Computed values

Task: estimate the hybrid DFT (HSE06) result for YCrGeO5 in Pbam.
Answer: computed band gap Eg 4.81 eV

Q: What does DFT (PBEsol) give for Au in Fm-3m?
A: The V/N is 17.0 Å^3/atom.
Experiment gives it a volume of 16.88 Å³/atom (293 K, diffraction).

Task: estimate the r2SCAN+U result for a neutral O monovacancy (V_O) in O'3-sodium nickel dioxide in C2/m.
Answer: M_tot(with vacancy) − M_tot(pristine) 2 μB

Q: What does G0W0@r2SCAN give for CdAlSbS in R3m?
A: The one-shot GW band gap is 1.30 eV.

Q: What does r2SCAN+rVV10 give for Ba11Bi10 in Immm?
A: The V/N is 41.2 Å^3/atom.

Q: What does a hydrogen-like model (on r2SCAN's band mass) give for interstitial Si in rock-salt ZnO in Fm-3m (remark: a hydrogen-like estimate)?
A: The donor ionisation energy (EC − ED) is 0.01 eV and the deepest defect level measured from the nearest band edge is 0.08 eV.

Task: estimate the DFT (r2SCAN) result for cesium strontium iodide (CsSrI3) in Cmcm.
Answer: K0 13 GPa

Task: estimate the DFT (r2SCAN) result for Tl3SbO7 in Cmcm.
Answer: K0 147 GPa

Task: estimate the the study of a defect (r2SCAN, along one configuration coordinate) result for Cr on Ge's site in chalcopyrite ZnGeP2 in I-42d.
Answer: FWHM of the defect emission band at 300 K 0.24 eV and defect electron-phonon coupling strength (Huang-Rhys S) 6.4

Task: estimate the the study of a defect (r2SCAN+rVV10, along one configuration coordinate) result for Ge at the As position (Ge_As) in α-arsenic monosulfide.
Answer: FWHM of the defect emission band at 300 K 0.24 eV and defect electron-phonon coupling strength (Huang-Rhys S) 8.0

Q: What does DFT (r2SCAN) give for La2MnN3 in P1?
A: The maximum local magnetic moment is 3.07 μB, the Js is 0.19 T, the Fermi-level spin polarization magnitude is 100 % and the energy of the lowest non-ferromagnetic order relative to the ferromagnetic state is -72 meV per magnetic atom.

Task: estimate the DFT (r2SCAN) result for Pt15B16As in Cm (without spin polarization).
Answer: formation energy from the elements -0.13 eV atom⁻¹

Task: estimate the DFT (r2SCAN) result for RbGe3As3 in Pnma.
Answer: K0 15 GPa

Task: estimate the DFT (r2SCAN) result for cubic germanium(II) telluride in Fm-3m.
Answer: formation energy from the elements 0.00 eV atom⁻¹
Experiment gives GeTe (R3m) a formation enthalpy of -33.5 kJ/mol, or -0.174 eV/atom.

Q: What does r2SCAN+D4 give for Pt3GeC32S16F48 in P-1?
A: The formation energy from the elements is -1.09 eV atom⁻¹.

Q: What does DFT (r2SCAN) give for the (21-37) surface of Ta2Nb3Mo2 in R-3m?
A: The E_vac − EF is 3.80 eV.

Task: estimate the DFT (r2SCAN) result for Zn3Al2Te6 in C2.
Answer: magnetic moment per atom 0.00 Bohr magnetons per atom

Q: What does BEEF-vdW, on RPBE's structures give for the (010) NaZnGe surface in Imm2 (slab: large) (remark: relaxed again to a volume 11% larger than its try's)?
A: The BEEF-vdW hydrogen adsorption energy E_ads is -0.19 eV.

Task: estimate the r2SCAN+rVV10 result for CaMnC in P4/nmm.
Answer: calculated density 3.66 g cm⁻³, decomposition energy (negative if stable) 44 meV/atom, E_coh per atom 4.58 eV atom⁻¹ and N(EF) 0.25 per eV per atom

Q: What does DFT (r2SCAN) give for the (100) SrMgO2 surface in Pnma?
A: The E_surf is 1.17 J/m².

Task: estimate the HSE06+D3 result for SrBi2Te4 in R-3m.
Answer: magnetic moment per atom 0.00 Bohr magnetons per atom

Q: What does DFT (PBEsol) give for Fe at infinite dilution in Ni7PdSi8 in P-1?
A: The E_sol(Fe_Pd) is -1.15 eV, the solution energy of Fe on the Pd site at saturation is 0.15 eV and the misfit volume of substitutional iron on the palladium sublattice is -6.5 Å^3.

Q: What does the study of adsorption in HSE06+D4 (starting from r2SCAN's structures) give for the (010) surface of Y2Pt3In5 in Cmc21 (remark: on one of two sides that nearly tie)?
A: The energy of adsorption of CO from the D4-corrected HSE06 hybrid functional is -1.45 eV.

Task: estimate the r2SCAN+rVV10 result for rock salt columbium carbide.
Answer: surface energy of the most stable facet and termination 1.81 J/m² and work function of the most stable termination of the lowest-energy surface 3.72 eV